Pd2RhY2LaGe3 [Amm2]
functional: DFT-PBEsol
N(E) within ~0.2 eV of EF: 0.445 states/eV per atom

YSc4N5 [R-3m], +2% uniaxial strain along [1-100]
functional: MACE-MPA-0 (machine-learned potential)
average volume per atom: 12 Å3/atom

BaNa4As2 [R-3m], +1% (10-10) biaxial strain
functional: hybrid DFT (HSE06)
average volume per atom: 27 Å3/atom

L12 Pt3V, +3% (001) biaxial strain
functional: MEAM (force field)
average volume per atom: 15 Å3/atom
lab value: unstrained Pt3V (Pm-3m): volume 14.49 Å³/atom (diffraction)

ZnNi2Br6 [P-31m]
functional: SCAN
remark: doubtful
harmonic mean of the directional hole effective masses: 0.885 m_e

PbSrH2O2ClBr [P3m1], uniaxial [11-20] strain of -0.8%
functional: CHGNet 0.3.0 (machine-learned potential)
total energy per atom referenced to zero strain: 0.083 meV atom⁻¹
axial stress under uniaxial loading (tensile positive): -0.174 GPa

Hf3ScC2Te2 [P-3m1], P-3m1-ordered, unlike-pair fraction 0%
functional: DFT (r2SCAN)
N(E) within ~0.4 eV of EF: 0.263 states/eV per atom
relative energy E_rel (reference: P3m1 ordering): 4.119 meV atom⁻¹

Ga3Co2Mg2 [C2/m], under biaxial strain of +2% in the (001) plane, other dimensions fixed
functional: DFT (r2SCAN)
calculated band gap: 0.0 eV

H2CdF4 [C2/m], at 2.5 GPa
functional: PET-OMAD-S (machine-learned potential)
average volume per atom: 10 Å3/atom

monoclinic wolframite NbScO4
functional: DFT (r2SCAN)
calculated direct band gap: 4.026 eV
lab value: band gap 4.8 eV (monoclinic wolframite-type, powder, UV-vis diffuse reflectance)

Co2VGe [Fm-3m]
functional: PET-OMat-S (machine-learned potential)
C11: 194.0 GPa
C12: 196.6 GPa
C44: 110.1 GPa

AlFeRu2 [Fm-3m], +0.8% (110) biaxial strain
functional: DFT (LDA)
remark: not the ground state
average volume per atom: 13 Å3/atom

Cu2MoTaTi2 [P4mm]
functional: hybrid DFT (HSE06)
N(E) within ~0.2 eV of EF: 0.604 states/eV per atom

NiAgF4 [P2_1/c], AFM ↑↑↓↓
functional: DFT (r2SCAN)
magnetization M: 0.0 μ_B/atom

Be2KBO3F2 [R-3c]
functional: DFT-PBEsol
average volume per atom: 12 Å3/atom
lab value: volume 11.77 Å³/atom (298 K, diffraction)

Rb2K2AgAuAs2 [Pm]
functional: hybrid DFT (HSE06)
calculated direct band gap: 1.772 eV